Calculated properties

Compound & Symmetry & System & Method & Heat of formation [eV atom⁻¹] & expt. \\
\hline
trigonal NiIn2Te4 & #164 & - & r²SCAN & -0.34 & - \\
tetragonal FeCo2Ga4 & #123 & - & r²SCAN & -0.14 & - \\
Rb8Cu3Pd9S16 & Cm & - & r2SCAN+rVV10 & -0.80 & - \\
orthorhombic Zn2HfGeO6 & #61 & - & r²SCAN & -2.31 & - \\
triclinic CrZrSe3F & #2 & - & r2SCAN+rVV10 & -1.74 & - \\
tetragonal ZrRh2Pt & #123 & - & r²SCAN & -0.91 & - \\
TiFe & Pm-3m & - & r²SCAN & -0.23 & formation enthalpy = -45 kJ/mol (at 298 K, by solution calorimetry) \\
orthorhombic MgHfAl & #59 & - & r²SCAN & -0.17 & - \\
monoclinic TiNbNi2 & #6 & nonmagnetic calculation & r²SCAN & -0.30 & - \\
monoclinic RbAg2F4 & #11 & - & r²SCAN & -1.77 & - \\
Co3Ag3Sb4 & C2/m & - & r2SCAN+rVV10 & 0.03 & - \\
monoclinic Au2MoS4 & #6 & - & r2SCAN+rVV10 & -0.41 & - \\